Calculated properties

| formula | space group | case | lab value | theory | remark | computed band gap E_g [eV] |
|---|---|---|---|---|---|---|
| ZrO2 | P42/nmc | +1% uniaxial strain along [001], other dimensions held | unstrained ZrO2 (tetragonal, P42/nmc): band gap 5.8 eV | GW (G0W0 from LDA) | - | 5.80 |
| ordered GaSb0.5As0.5 | P-4m2, tetragonal | +2.25% shear deformation between [100] and [001] | unstrained GaSb0.5As0.5 (alloy, F-43m): band gap 0.81 eV | HSE06@PBE | - | 0.79 |
| GdZn2 | P6/mmm | at 3 GPa | - | DFT (PBE) | - | 0.00 |
| Ga4CdMgO8 | F-43m, cubic | - | - | DFT (PBE) | - | 2.15 |
| ordered MgS0.5Te0.5 | P3m1, trigonal | +2% biaxial (0001) strain at constant perpendicular cell length | - | HSEsol | - | 2.38 |
| GaP | R-3m, rhombohedral | - | GaP (phase not stated): band gap 2.25 eV (298 K, from conductivity slope or optical absorption edge, not stated which) | revPBE | - | 0.87 |
| β-BeO | - | biaxially strained by -2% in the (001) plane | unstrained BeO (wurtzite, P63mc): band gap 10.59 eV | HSE06@PBE | - | 9.27 |
| SnGeO4 | Cmmm | +4.5% uniaxial strain along [100], other dimensions held | - | HSE06@PBE | - | 2.18 |
| In3AlN4 | P3m1 | - | - | B3LYP | - | 1.77 |
| zinc-blende GaSb | F-43m | - | band gap 0.72 eV (zinc blende, 300 K, optical absorption) | hybrid DFT (HSE06) | - | 0.45 |
| B2NAs | Amm2 | - | - | DFT (LDA) | - | 0.34 |
| PbSrTi2O6 | Fm-3m | +2% uniaxial strain along [001] | Pb0.5Sr0.5TiO3 (alloy): optical gap 3.55 eV (film) | DFT (PBE) | - | 1.76 |
| BiNbBaNaO6 | F-43m, cubic | at 4 GPa | - | rSCAN | - | 0.00 |
| rock salt CsF | Fm-3m, cubic | at 3 GPa | CsF (Fm-3m) at ambient pressure: band gap 9.9 eV | HSE06@PBE | - | 7.55 |
| Ga5InTe6 | Cm, monoclinic | - | - | r2SCAN+D3(BJ) | - | 0.61 |
| ordered Si0.5Ge0.5 | Pmma, orthorhombic | biaxially strained by -2% in the (010) plane | Si0.5Ge0.5 (alloy, amorphous): optical gap 1.43 eV (film, hydrogenated a-Si,Ge:H, about 50 at.% Ge, magnetron sputtered, Tauc plot) | AM05 | doubtful: the gap is so narrow that the bands may be crossed or inverted | 0.12 |
| ordered Ga0.25Al0.75N | P-43m, cubic | biaxially strained by +1% in the (001) plane | Ga0.25Al0.75N (alloy, wurtzite, P63mc): band gap 5.25 eV (film, 300 K, deep-UV photoluminescence) | HSE06@PBE | - | 4.50 |
| Pd3Pt2Mn5 | P2/m, monoclinic | biaxially strained by +3.6% in the (010) plane | - | DFT (PBE) | - | 0.00 |
| RuMgP2 | R3m, rhombohedral | at the lattice parameters of CdRuP2 | - | DFT (PBEsol) | - | 0.00 |
| SnBi4Te7 | P-3m1 | +3.6% biaxial strain in the (0001) plane | - | HSE06@PBE | doubtful: the step to a band edge, which was taken from another method's bands, may not hold here | 0.33 |
| Ga4Se3S | P3m1 | - | - | GW (G0W0 from PBE) | - | 1.88 |
| AlB2N3 | P-6m2, hexagonal | - | - | hybrid DFT (HSE06) | doubtful: the step to a band edge, which was taken from another method's bands, may not hold here | 0.00 |
| SnO2 | I4/m, tetragonal | uniaxially strained by +1.6% along [001] | unstrained SnO2 (phase not stated): band gap 3.6 eV (bulk, approximate) | HSE06@PBE | - | 3.11 |
| NbMoN2 | R-3m, rhombohedral | - | - | LAK | - | 0.00 |